Calculated properties

mBEEF predicts that AgCrTiS4 (P2/m) has a largest on-site spin moment of 2.910 μ_B.
mTASK gives I incorporated on the Se sublattice (3-fold site) in hexagonal Na2 Se4 Ta1 V1 (P-6m2, #187) (1 out of 16) a largest on-site spin moment of 2.481 μ_B.
PBEsol+U gives RbEuAsS3 (P21/c) a largest on-site spin moment of 6.730 μ_B.
DFT (PBEsol) predicts that rhombohedral Cs1 F12 K1 Os2 (R-3m, #166) has a largest on-site spin moment of 2.073 μ_B and an enthalpy of mixing ΔH_mix from the R-3m end members CsOsF6 and KOsF6 of 3.116 meV/atom.
DFT (r2SCAN) predicts that cubic Ba2 Mn1 O6 Po1 (Fm-3m, #225) (remark: not the ground state) has a largest on-site spin moment of 2.740 μ_B.
HSE12s gives tetragonal spinel ZnV2O4 (remark: not the ground state) a largest on-site spin moment of 1.690 μ_B. Experiment gives it an ordered moment of 0.65 μB (for V, 1.8 K, neutron powder diffraction).
hybrid DFT (HSE06) gives a free-standing 2D crystal of trigonal Mn2 Ni1 O8 (P-3, #147) (3-layer slab) a largest on-site spin moment of 1.635 μ_B.
SCAN+rVV10 predicts that trigonal Ba1 F6 Ni1 Sr1 (P3m1, #156) has a largest on-site spin moment of 1.746 μ_B.
PBEsol+U predicts that monoclinic F8 Ni1 Y2 (C2/m, #12) has a largest on-site spin moment of 1.771 μ_B.
hybrid DFT (HSE06) gives a (110)-oriented surface of cubic Cs2 F6 K1 Ni1 (Fm-3m, #225) (6.3-Å-thick slab) a largest on-site spin moment of 0.882 μ_B.
DFT (r2SCAN) gives a thin (110)-oriented layer of O4 Ti1 V1 (t_film ≈ 14 Å, surface ∥ parent {112}_tet) a largest on-site spin moment of 1.244 μ_B.
DFT (r2SCAN) gives orthorhombic copper(II) tantalate (Imm2, #44) a largest on-site spin moment of 0.665 μ_B.
r²SCAN+rVV10 predicts that MnCO3 (P2/c) (remark: not the ground state) has a largest on-site spin moment of 4.416 μ_B. As measured, MnCO3 (calcite, R-3c) has an ordered moment of 5 μB (for Mn).
WC gives L12 VPd3 a largest on-site spin moment of 1.283 μ_B.
DFT (r2SCAN) gives tetragonal Fe1 K2 O4 Tl1 (I-4, #82) (remark: not the ground state) a largest on-site spin moment of 3.945 μ_B.
hybrid DFT (HSE06) gives Sb incorporated on the Si sublattice in monoclinic Cd1 Cu2 Se2 Si1 Te2 (C2, #5) (1 out of 5) a largest on-site spin moment of 0.129 μ_B.
r²SCAN-L gives zircon-type holmium orthoarsenate a largest on-site spin moment of 3.833 μ_B.
DFT (r2SCAN) predicts that a (110)-oriented surface of LiVSi2O6 pyroxene (12.5-Å-thick slab) has a largest on-site spin moment of 1.608 μ_B.
hybrid DFT (HSE06) predicts that Cd substituting for Ag in SrCaAgBi (F-43m) (1 in 8) has a largest on-site spin moment of 0.264 μ_B.
DFT (PBEsol) gives Ge incorporated on the O sublattice (site 4 of 5) in indium vanadate-I (1 out of 16) (remark: doubtful: two programs disagree under PBEsol) a largest on-site spin moment of 0.658 μ_B.
vdW-DF predicts that triclinic Cu3 Mo2 O9 (P-1, #2) (remark: doubtful: the moment doesn't fit the electron count, so bands are partly filled on this k-mesh) has a largest on-site spin moment of 0.295 μ_B. Experimentally, Cu3 Mo2 O9 (monoclinic P2_1/m, P21/m) has an ordered moment of 0.69 μB (for Cu, 1.6 K, neutron powder diffraction).
DFT (PBEsol) predicts that rhombohedral Cr1 In1 O3 (R-3, #148) has a largest on-site spin moment of 2.522 μ_B. Experiment gives Cr1 In1 O3 (Pnma) an ordered moment of 2.5 μB (for Cr, 1.5 K, neutron powder diffraction).
DFT (r2SCAN) predicts that a (110)-oriented surface of orthorhombic Cr2 Ga1 Se8 V2 (Imm2, #44) (5.0-Å-thick slab) has a largest on-site spin moment of 3.033 μ_B, a DOS near EF (about ±0.2 eV) of 0.285 states/eV per atom and a spin polarisation near the Fermi level of 100 %.
hybrid DFT (HSE06) gives cubic Nb1 O6 Ra2 V1 (Fm-3m, #225) (remark: not the ground state) a largest on-site spin moment of 1.622 μ_B.
hybrid DFT (HSE06) gives a neutral missing Cr atom (site 1 of 2) in rhombohedral Cr2 N5 Ti1 Zr2 (R3m, #160) (40-atom simulation cell) (remark: not the ground state) a largest on-site spin moment of 2.374 μ_B.
PBEsol+SOC predicts that tetragonal neodymium ditelluride (P4/nmm, #129) has a largest on-site spin moment of 3.022 μ_B and a highest atom-resolved orbital moment mL in absolute value of 2.008 μ_B.
DFT (r2SCAN) gives tetragonal Cs1 Ir1 O4 Rb2 (I-4m2, #119) a largest on-site spin moment of 0.784 μ_B.
hybrid DFT (HSE06) predicts that Sr3IrO6 (C2/m) has a largest on-site spin moment of 1.749 μ_B.
hybrid DFT (HSE06) gives CaNi2F6 (C2/m) a largest on-site spin moment of 1.787 μ_B and a median ħω of optical transitions of 17.23 eV.
hybrid DFT (HSE06) gives Na2MoCl5F (Cm) a largest on-site spin moment of 1.709 μ_B.
MGGAC gives monoclinic KCrC4H4O10 (C2/m, #12) a largest on-site spin moment of 2.869 μ_B.
DFT (PBEsol) gives a (110)-oriented surface of tetragonal Al4 Cr1 Ru5 (P4/mmm, #123) (6.3-Å-thick slab) a largest on-site spin moment of 0.000 μ_B and a spin polarisation near the Fermi level of 20.43 %.